Computed values

hexagonal Co2NiCu [No. 187] by SevenNet-0 (machine-learned potential) (remark: without LO-TO splitting) => highest zone-center phonon 290 cm-1
tetragonal CoNi6Cu [No. 123] by MACE-MPA-0 (machine-learned potential) => shear modulus (Hill average) 94.16 GPa, Young's modulus (Hill average) 243.7 GPa, elastic constant C11 276.6 GPa, elastic constant C12 154.9 GPa, elastic constant C13 159.8 GPa, elastic constant C33 273.8 GPa
tetragonal HfFeCoNi [No. 99] by MACE-MPA-0 (machine-learned potential) => formation energy -0.2 eV/atom
rhombohedral PZT 60/40 [No. 160], +1.2% biaxial strain in the (0001) plane by MACE-MPA-0 (machine-learned potential) => energy relative to the unstrained cell 3.297 meV/atom, mean in-plane stress, positive in tension 3.009 GPa
TlGaTe2 [I4/mcm] by GGA-PBEsol => volume 28 Å³/atom [measured: volume = 30.48 Å³/atom (diffraction)]
tetragonal K2TaNbO6 [No. 123], +3.6% shear strain between [001] and [100] by r2SCAN+D3(BJ)-ATM (remark: doubtful) => hole mass (harmonic mean over directions) 1.527 m_e
wurtzite tin monocarbide, +1.5% biaxial strain in the (0001) plane by GGA-PBE (remark: doubtful) => mean electronic relative permittivity 10.92
hexagonal Si3P4 [No. 173] by PET-OMat-S (machine-learned potential) => volume 22 Å³/atom
trigonal HfTa2N3 [No. 164] by GGA-PBEsol => density 14.95 g/cm³, mean distance to the nearest neighbour 2.201 Å, lattice constant a 3.118 Å, lattice constant c 7.681 Å, mean distance from the Ta site to its 6 nearest neighbours 2.197 Å
tetragonal Tl2Te5 [No. 87] by rev-vdW-DF2 (remark: without LO-TO splitting) => highest zone-center phonon 144 cm-1
BaTiCO [P3m1] by SevenNet-0 (machine-learned potential) (remark: doubtful: it relaxed to a cell whose proportions differ from the given one's by over 8%) => shear modulus (Hill average) 24.65 GPa, Young's modulus (Hill average) 67.48 GPa, elastic constant C11 93.05 GPa, elastic constant C12 64.38 GPa, elastic constant C13 72.54 GPa, elastic constant C33 230.3 GPa
cubic Mn2Ta2O7 [No. 227], no spin by GGA-PBE => lattice constant a 9.667 Å, density 8.585 g/cm³, mean distance to the nearest neighbour 2.056 Å
monoclinic Co3NiC2 [No. 6], +2.4% biaxial strain in the (001) plane, other dimensions held by GGA-PBEsol => density of states within about 0.2 eV of the Fermi level 0.667 states/eV per atom, mean in-plane stress, positive in tension 12.81 GPa
tetragonal MoTiN2 [No. 123] by GGA-PBEsol => volume 10 Å³/atom
ε-indium(II) selenide by PBE+D3(BJ) => lowest optical phonon at the zone centre (negative if imaginary) 20.07 cm⁻¹
Sn2Ge2SSe3 [Pm], +1.8% shear strain between [010] and [001] by GW (G0W0 from PBE) => computed smallest direct gap 1.187 eV
HfTaNb2N4 [Pmm2] by PET-OMat-S (machine-learned potential) (remark: without LO-TO splitting) => highest zone-center phonon 647 cm-1
orthorhombic SnPbSi2O8 [No. 47] by GGA-PBEsol => electron effective mass 0.22 m_e
tetragonal CrTi3HfN5 [No. 107] by GGA-PBEsol => density of states within about 0.2 eV of the Fermi level 0.363 states/eV per atom, spin polarisation near the Fermi level -12.90 %, largest spin moment on one atom 1.973 μB
beta-YPS [No. 12], +3.38% shear strain between [010] and [100] by PBEsol0 (remark: doubtful: it includes the strain energy of another functional's geometry) => energy relative to the unstrained cell 2.563 meV/atom
tetragonal MnFeNi6 [No. 123], +1.2% biaxial strain in the (110) plane by MACE-MPA-0 (machine-learned potential) => energy relative to the unstrained cell 3.788 meV/atom, mean in-plane stress, positive in tension 4.414 GPa
PbSi2CGe2 [P3m1], on the lattice of HfSi2CGe2 by GGA-PBEsol => density of states within about 0.2 eV of the Fermi level 0.267 states/eV per atom
monoclinic AuSbV2O7 [No. 5], +1.5% biaxial strain in the (001) plane by GGA-PBEsol (remark: doubtful) => hole mass (harmonic mean over directions) 1.659 m_e
tetragonal BaSrTa2O6 [No. 123] by SevenNet-l3i5 (machine-learned potential) => formation energy -2.9 eV/atom
wurtzite GaP [P63mc], +1.2% uniaxial strain along [11-20] by GGA-PBE => lattice constant a 3.884 Å, lattice constant c 6.385 Å, density 3.980 g/cm³, mean distance to the nearest neighbour 2.382 Å, shortest distance from P to its first shell of neighbours 2.382 Å, longest distance from P to its first shell of neighbours 2.393 Å [measured: GaP (P63mc): a = 3.842, c = 6.335 Å (nanostructure, synchrotron X-ray diffraction); unstrained GaP (F-43m): density = 4.13 g/cm³ (theoretical density)]
rhombohedral Sc5AlN6 [No. 146] by MACE-MPA-0 (machine-learned potential) (remark: doubtful) => formation energy -1.7 eV/atom
monoclinic MgZnCl4 [No. 12], +1.6% biaxial strain in the (100) plane, other dimensions held by PBE+D3(BJ) => electron effective mass 0.47 m_e
rocksalt muriate of potash [No. 225] by GGA-PBE => computed smallest direct gap 5.264 eV [measured: band gap = 8.5 eV (NaCl type)]
cubic perovskite lead metastannate, at 4 GPa, started as Pmmm by GGA-PBE => enthalpy relative to the Pm-3m structure 0.00 meV/atom
tetragonal BaSr2Zr3O9 [No. 123] by MACE-MPA-0+D3(BJ) (machine-learned potential) => volume 15 Å³/atom
orthorhombic Ti3MoN2 [No. 20] by r²SCAN (remark: doubtful: it includes the strain energy of another functional's geometry) => energy relative to the Imm2 order -3.312 meV/atom
hexagonal NaFeAs3O9 [No. 188] by PBE+U => magnetic moment 0.0 μB/atom